Calculated properties

Calculations on hexagonal BaInBO3F2 (#190) with DFT-PBEsol yield a density of 5.519 g/cm³, a mean distance to the nearest neighbour of 1.841 Å, a lattice constant a of 5.005 Å, a lattice constant c of 9.679 Å and a mean distance from the In site to its 5 nearest neighbours of 2.092 Å. With GFN1-xTB (tight binding), we obtain for monoclinic Cu4ClI3 (#8) (at 1 GPa) an electron effective mass of 0.22 electron masses. With DFT (r2SCAN), we obtain for monoclinic Mn2Ti2Sb2O11 (#12) a largest spin moment on one atom of 2.820 μB. Calculations on a 2D slab of AgGaSSe (on the lattice of InGaSSe) with DFT-PBE (remark: doubtful) yield a work function of 5.4 eV. Calculations on Ni3PtSeTe3 (P3m1) with SevenNet-0 (machine-learned potential) yield a volume of 19 Å³ per atom. Calculations on Ba3HfSn2O9 (P4/mmm) with PET-OMat-S (machine-learned potential) yield a volume of 15 Å³ per atom. With r2SCAN+SOC, we obtain for rhombohedral Al2PBi (#166) (+2.4% biaxial strain in the (0001) plane) (remark: doubtful: it includes the strain energy of another functional's geometry) an energy relative to the unstrained cell of -2.848 meV/atom. Calculations on a 2D slab of GeBiSbTe4 (+2% uniaxial strain in its plane, at right angles to a shortest lattice vector, other dimensions held) with DFT (LDA) (remark: doubtful) yield an ionization energy of 5.6 eV. Calculations on trigonal SnGe2C (#156) with MACE-MPA-0 (machine-learned potential) (remark: doubtful: it includes the strain energy of another functional's geometry) yield a formation energy of 0.5 eV per atom. With PET-OMat-S (machine-learned potential), we obtain for cotunnite (PbCl2) (+2.4% biaxial strain in the (010) plane) a volume of 29 Å³ per atom. When unstrained PbCl2 (Pnma) is measured, the volume is 25.91 Å³/atom (diffraction). With DFT-PBE, we obtain for cubic Cs2TlBiBr6 (#225) (-2.25% biaxial strain in the (001) plane, other dimensions held) an energy relative to the unstrained cell of 5.876 meV/atom and a mean in-plane stress, positive in tension of -0.982 GPa. With DFT-PBEsol, we obtain for orthorhombic CrGaF5 (#71) a formation energy of -2.4 eV per atom. Calculations on tetragonal K2MgCrF6 (#139) (at 5 GPa) with DFT (r2SCAN) yield a magnetic moment of 0.4 μB per atom. Calculations on orthorhombic CoZn2Te3 (#44) with MACE-MPA-0 (machine-learned potential) yield a shear modulus (Hill average) of 19.66 GPa and a Young's modulus (Hill average) of 51.21 GPa. With PET-OMat-S (machine-learned potential), we obtain for Ge4Te3Se (R3m) a volume of 27 Å³ per atom. With DFT-PBEsol, we obtain for tetragonal B2NAs (#115) (+1% biaxial strain in the (110) plane, other dimensions held) (remark: without LO-TO splitting) a highest zone-center phonon of 823 cm⁻¹.